DFT results

Ga₃NPAs [P3m1], neutral hydrogen in an interstitial position (Hᵢ), 48-atom cell by r2SCAN (remark: doubtful: the moment doesn't fit the electron count, so bands are partly filled on this k-mesh) → total magnetization of the cell 0.556 Bohr magnetons, highest spin magnetic moment among all atomic sites 0.041 Bohr magnetons
Ba₂NH [P-3m1], sulfur-on-nitrogen substitution (S(N)), 1 in 9 by r2SCAN (remark: doubtful) → total magnetization of the cell 0.206 Bohr magnetons, highest spin magnetic moment among all atomic sites 0.003 Bohr magnetons
rhombohedral perovskite LaAlO₃, palladium-on-aluminum substitution (Pd(Al)), 1 in 8 by r2SCAN → total magnetization of the cell 1 Bohr magnetons, highest spin magnetic moment among all atomic sites 0.651 Bohr magnetons
AlICl₆ [P2₁], tellurium-on-iodine substitution (Te(I)), 1 in 6 by HLE17 → total magnetization of the cell 1 Bohr magnetons, highest spin magnetic moment among all atomic sites 0.493 Bohr magnetons
TaCo₂Al [Fm-3m] by r2SCAN → total magnetization of the cell 16 Bohr magnetons, highest spin magnetic moment among all atomic sites 1.171 Bohr magnetons [lab value: ordered moment 0.75 μB (for Co)]
CsLiFeS₂ [Cmme], bromine-on-sulfur substitution (Br(S)), 1 in 12 by HSE06 → total magnetization of the cell 23 Bohr magnetons, highest spin magnetic moment among all atomic sites 3.517 Bohr magnetons
ordered ZrI₂.₅Cl₀.₅ [Amm2], tellurium-on-iodine substitution (Te(I)) (site 2 of 3), 20% Te by LDA (remark: doubtful) → total magnetization of the cell 0.427 Bohr magnetons, highest spin magnetic moment among all atomic sites 0.099 Bohr magnetons
BaNiSe₂O₈ [R-3], neutral vacant oxygen site (Va(O)) (4-fold site), 36-atom cell by SOGGA11 → total magnetization of the cell 6 Bohr magnetons, highest spin magnetic moment among all atomic sites 1.630 Bohr magnetons
fluorite NpO₂, yttrium-on-neptunium substitution (Y(Np)), 1 in 8 by PBEsol → total magnetization of the cell 20 Bohr magnetons, highest spin magnetic moment among all atomic sites 2.543 Bohr magnetons
HfNbV₂C₄ [R3m], manganese-on-vanadium substitution (Mn(V)) (site 1 of 4), 25% Mn by MGGAC (remark: doubtful) → total magnetization of the cell 2.079 Bohr magnetons
1T-PtS₂ [P-3m1], bismuth-on-sulfur substitution (Bi(S)), 1 in 18 by rVV10 (remark: doubtful) → total magnetization of the cell 0.403 Bohr magnetons, highest spin magnetic moment among all atomic sites 0.053 Bohr magnetons
KAgCdS2 [P2/c], neutral Ag-on-Cd antisite, 30-atom cell by r2SCAN → total magnetization of the cell 1 Bohr magnetons, highest spin magnetic moment among all atomic sites 0.196 Bohr magnetons
FeCoSn₄ [I422], neutral tin-on-iron antisite defect (Sn(Fe)), 24-atom cell by vdW-DF-cx (remark: doubtful) → total magnetization of the cell 4.891 Bohr magnetons
TaVPt₆ [P4/mmm], neutral vanadium-on-tantalum antisite defect, 32-atom cell by r2SCAN+rVV10 (remark: doubtful) → total magnetization of the cell 9.18 Bohr magnetons
ordered Ba₀.₅Ca₀.₅As [P-6m2], silicon-on-arsenic substitution (Si(As)), 1 in 16 by r2SCAN (remark: doubtful: the moment doesn't fit the electron count, so bands are partly filled on this k-mesh) → total magnetization of the cell 1.11 Bohr magnetons, highest spin magnetic moment among all atomic sites 0.170 Bohr magnetons
RbK₂Bi [P-6m2], strontium-on-potassium substitution (Sr(K)) (next to 3 Bi and 6 K), 1 in 12 by r2SCAN+D3(BJ) (remark: doubtful: the moment doesn't fit the electron count, so bands are partly filled on this k-mesh) → total magnetization of the cell 0.750 Bohr magnetons, highest spin magnetic moment among all atomic sites 0.098 Bohr magnetons